DFT results

orthorhombic Na3S2Se2Ta in Fmm2, No. 42
functional: DFT (PBEsol)
calculated bandgap: 1.80 eV

monoclinic AlGa2NO7 in Cm, No. 8
functional: M06-SX
calculated bandgap: 4.83 eV

hexagonal BaGaZn in P63/mmc, No. 194
functional: HSE06 hybrid DFT
calculated bandgap: 0.00 eV

cubic AuGeSc in F-43m, No. 216, uniaxial [111] strain of +1.6%, laterally clamped
functional: evGW0@r2SCAN
calculated bandgap: 0.34 eV

trigonal O2Sc2Se in P-3m1, No. 164
functional: DFT (PBEsol)
calculated bandgap: 0.98 eV

tetragonal Ga2MnS4 in I-4, No. 82, +3% biaxial (001) strain at constant perpendicular cell length
functional: HSE06 hybrid DFT
calculated bandgap: 3.09 eV
expt.: unstrained Ga2MnS4 (I-4): band gap 3.75 eV (single crystal, along c, spectroscopic ellipsometry)

tetragonal Au3Pt in P4/mmm, No. 123
functional: r2SCAN+rVV10+SOC
calculated bandgap: 0.00 eV

orthorhombic Ni3Rh2 in Immm, No. 71, -1.5% biaxial (100) strain at constant perpendicular cell length
functional: HSE03
calculated bandgap: 0.00 eV

orthorhombic La4O4STe in Cmmm, No. 65, biaxially strained by -0.8% in the (100) plane
functional: B3PW91
calculated bandgap: 3.70 eV

rhombohedral BiO6SbZn2 in R-3, No. 148
functional: HSE06 hybrid DFT
calculated bandgap: 3.46 eV

ZnRh2In in Fm-3m, on the lattice of FeRh2In
functional: MS-PBEl
calculated bandgap: 0.00 eV

rhombohedral Cd3Pb2S3Te2 in R3m, No. 160
functional: r2SCAN meta-GGA
calculated bandgap: 0.29 eV

monoclinic PbSeSnTe in P21/m, No. 11, strained +2.4% in shear between [100] and [010]
functional: r2SCAN meta-GGA
calculated bandgap: 0.38 eV

tetragonal GaInS4Zn in I-4, No. 82
functional: HSE06 hybrid DFT
calculated bandgap: 2.86 eV

monoclinic CScY in P2/m, No. 10
functional: SCAN
calculated bandgap: 0.00 eV

monoclinic Ac2Cs2SSe3 in Pm, No. 6
functional: HISS
calculated bandgap: 3.54 eV

orthorhombic AlZn3 in Cmmm, No. 65
functional: HSE06 hybrid DFT
remark: doubtful: it relaxed to a cell whose proportions differ from the given one's by over 8%
calculated bandgap: 0.00 eV

CsAgO2 in C2/c
functional: DFT (PBEsol)
calculated bandgap: 1.27 eV

tetragonal AlAsGa4P4 in I-4m2, No. 119
functional: HSE06 hybrid DFT
calculated bandgap: 2.11 eV

tetragonal AgGaSe2 in P-4m2, No. 115, +0.8% uniaxial deformation along [110]
functional: evGW0@r2SCAN
calculated bandgap: 0.87 eV
expt.: unstrained AgGaSe2 (I-42d): band gap 1.83 eV (direct)

Al2AsP in P-4m2
functional: HSE06 hybrid DFT
calculated bandgap: 1.90 eV

orthorhombic CdSe3Te2Zn4 in Imm2, No. 44
functional: DFT (PBEsol)
calculated bandgap: 0.72 eV

In4Ga3Sb2As5 in R3m
functional: HSE12+SOC
calculated bandgap: 0.16 eV

HfNbGaC in P-3m1
functional: HSE06 hybrid DFT
calculated bandgap: 0.00 eV

trigonal As4Au2Ba3Zn2 in P-3m1, No. 164, +1.5% uniaxial deformation along [1-100]
functional: HSE06 hybrid DFT
calculated bandgap: 0.16 eV

orthorhombic AlCuRu2 in Pmmm, No. 47
functional: HSE06 hybrid DFT
calculated bandgap: 0.00 eV

rhombohedral Al5As2InN4 in R3, No. 146, +2.4% biaxial (0001) strain at constant perpendicular cell length
functional: DFT (PBEsol)
calculated bandgap: 0.59 eV

Be2Hg2Se3Te in R3m
functional: sX-LDA
calculated bandgap: 0.00 eV

tetragonal GePtSi3V3 in P4mm, No. 99
functional: HSE06 hybrid DFT
calculated bandgap: 0.00 eV

orthorhombic AgFrO2 in Cmcm, No. 63
functional: M06-SX
calculated bandgap: 3.27 eV

Ga2AsSb in Cm, +3% uniaxial strain along [100], other dimensions held
functional: CAM-B3LYP
calculated bandgap: 2.77 eV
expt.: unstrained GaAs0.5Sb0.5 (alloy, F-43m): band gap 0.81 eV

wurtzite CdTe in P63mc, -0.5% uniaxial strain along [0001]
functional: HSE06 hybrid DFT
calculated bandgap: 1.56 eV
expt.: CdTe (P63mc): band gap 1.47 eV (film, UV-Vis absorption)